Calculated properties

LAK predicts that Ba₂MgMoO₆ (Fm3̄m, cubic) has a calculated E_g^dir of 2.747 eV. Experiment gives it a band gap of 2.7 eV (powder, diffuse reflectance).
GW (G0W0 from r²SCAN) predicts that C₃H₆MoN₂O₆ (P2₁/m, monoclinic) has a calculated E_g^dir of 5.537 eV.
HSE06 gives CdIn₂GeP₄ (I4̄2m, tetragonal) a calculated E_g^dir of 1.536 eV.
r²SCAN predicts that Sc₅InN₆ (P4/mmm, tetragonal) ((001) biaxial strain, ε = -1%) has a calculated E_g^dir of 0.526 eV.
HSE06 predicts that PbHSeBr (P6₃mc, hexagonal) has a calculated E_g^dir of 3.492 eV.
HSE06+D3(BJ) gives C₉H₅N (P1̄, triclinic) (+1.5% biaxial (001) strain at constant perpendicular cell length) a calculated E_g^dir of 3.932 eV and a hole conductivity effective mass (directional harmonic mean) of 2.837 mₑ.
HSE06 predicts that Fr3YLu2S6 (C2/m) (at 2 GPa) has a calculated E_g^dir of 3.333 eV and a hole conductivity effective mass (directional harmonic mean) of 0.607 mₑ.
HSE06+D3(BJ) predicts that C₄Se₆ (P2₁/c, monoclinic) (at 4 gigapascals) has a calculated E_g^dir of 1.604 eV.
HSE06+D3 predicts that Kr (Im-3m) has a calculated E_g^dir of 8.641 eV and a ΔE vs. FCC of 3.49 meV per atom. When Kr (solid, Fm-3m) is measured, the band gap is 11.7 eV (from Wannier series limit, n=2 and 3 lines, optical exciton series).
r²SCAN gives In3P2Sb (P31m) (remark: doubtful: the gap is so narrow that the bands may be crossed or inverted) a calculated E_g^dir of 0.138 eV.
PBEsol gives Mg₂C (Fm3̄m, cubic) (ε = +2% along [111], all other strain components zero) a calculated E_g^dir of 1.332 eV.
DD-r²SCANH gives Nb₂O₅ (C2/m, monoclinic) (under +1.12% shear between [100] and [010]) a calculated E_g^dir of 5.255 eV. Experimentally, unstrained Nb2O5 (orthorhombic, Pbam) has a band gap of 3.5 eV.
HSE06 gives ordered Mg₀.₅Zn₀.₅S (P4̄m2, tetragonal) a calculated E_g^dir of 3.789 eV.
GW (G0W0 from HSE06) gives ordered GeS₁.₅Se₀.₅ (Cm, monoclinic) a calculated E_g^dir of 3.893 eV.
HSE06 gives scheelite-type SrMoO₄ (I4₁/a, tetragonal) (at 4 gigapascals) a calculated E_g^dir of 5.379 eV and a hole conductivity effective mass (directional harmonic mean) of 2.355 mₑ.
r²SCAN gives Y2SeO6 (I-42m) (-1% biaxial strain in the (110) plane) a calculated E_g^dir of 4.462 eV.